Formula & Space group & Case & Method & Remark & Result & observed \\
\hline
BaSrNi4 & Immm & - & r2SCAN & - & lowest zone-center optical phonon frequency (negative if imaginary) 75.45 cm^-1 & - \\
BaCuGe (barium copper germanide) & #187 & - & LDA & - & E$_{f}$ -0.37 eV/atom & - \\
intermetallic IrNi & #123 & - & PBEsol & - & electronic density of states near the Fermi level (within about 0.2 eV) 1.156 states/eV per atom; mean magnitude of the group velocity on the Fermi surface 3.781 10⁵ m/s; directionally averaged bare plasma frequency 7.314 eV; basal-plane Drude plasma energy ħω_p 7.540 eV; intraband plasma frequency ω$_{p}$ (E ∥ c) 6.840 eV; directionally averaged resistivity–mean free path product 4.781 10⁻¹⁶ Ω m² & - \\
LaScGa2 & P4/mmm & - & PBEsol & - & E$_{f}$ -0.61 eV/atom & - \\
ordered Mo$_{0.25}$W$_{0.75}$ & #71 & biaxial ε$_{∥}$ = +1%, (010) plane & HSE06 & - & volume 15.9 A^3/atom & - \\
ordered Mg$_{0.4}$Cd$_{0.6}$Se & #119 & biaxial ε$_{∥}$ = -0.5%, (001) plane & HSE06 & - & theoretical bandgap 2.23 eV & - \\
Ag2In3 & P-3m1 & - & MACE-MPA-0 (machine-learned potential) & without LO-TO splitting & highest phonon wavenumber at q = 0 (without LO–TO splitting) 129 cm^-1 & - \\
intermetallic Mg$_{5}$Ag$_{3}$ & #65 & - & TM & - & electronic density of states near the Fermi level (within about 0.2 eV) 0.283 states/eV per atom & - \\
YAlO$_{3}$ (yttrium orthoaluminate) & #11 & - & PET-OMAD-S (machine-learned potential) & - & volume 13.3 A^3/atom & YAlO3 (P63/mmc): volume = 12.34 Å³/atom (diffraction) \\
Ni3In & Pm-3m & -1.2% uniaxial strain along [001] & r2SCAN & without LO-TO splitting & highest phonon wavenumber at q = 0 (without LO–TO splitting) 260 cm^-1 & - \\
Ni$_{2}$B (dinickel boride) & #140 & biaxial ε$_{∥}$ = -2%, (001) plane & PBEsol & - & lowest zone-center optical phonon frequency (negative if imaginary) 150.3 cm^-1 & - \\
Cd$_{3}$PCl$_{3}$ & #6 & - & WC & - & electron effective mass m* 0.22 m0 & - \\